## Ba₃SiO₅ (P4̄3m)
MACE-MPA-0+D3(BJ) (machine-learned potential) results
V/N: 19 Å³/atom
measured: Ba3SiO5 (I4/mcm): volume 16.62 Å³/atom (diffraction)

## B₄AsP₃ (P4̄3m)
PET-OMAD-S (machine-learned potential) results
V/N: 12 Å³/atom

## Hf₃Si (Pm3̄m)
PBEsol results
V/N: 19 Å³/atom

## MoMnFeAl (P4mm), (100) plane strained biaxially by +3.6%
PBEsol results
V/N: 13 Å³/atom

## HfTiSe₄ (P2/m), external pressure of 4 GPa
rVV10 results
V/N: 22 Å³/atom

## YTlGeCl₆ (P312)
PBEsol results
V/N: 31 Å³/atom

## HfZrGe₂O₈ (I4̄m2), (100) plane strained biaxially by +1.5%
PET-OMat-S (machine-learned potential) results
V/N: 12 Å³/atom

## NbAu₂ (P6/mmm), external pressure of 4 GPa
MS-PBEl results
V/N: 17 Å³/atom
measured: NbAu2 (P6/mmm) at ambient pressure: volume 16.69 Å³/atom (diffraction)

## TiMoC (R-3m)
SevenNet-0 (machine-learned potential) results
V/N: 13 Å³/atom

## HgZn₄Se₄Te (Imm2)
Stillinger-Weber (force field) results
V/N: 25 Å³/atom

## GaAl₄BAs₆ (Cm)
r2SCAN+D3(BJ) results
V/N: 21 Å³/atom

## H₂MgO₂ (Cm)
PBEsol results
V/N: 8 Å³/atom
measured: H2MgO2 (P-3m1): volume 8.15 Å³/atom (diffraction)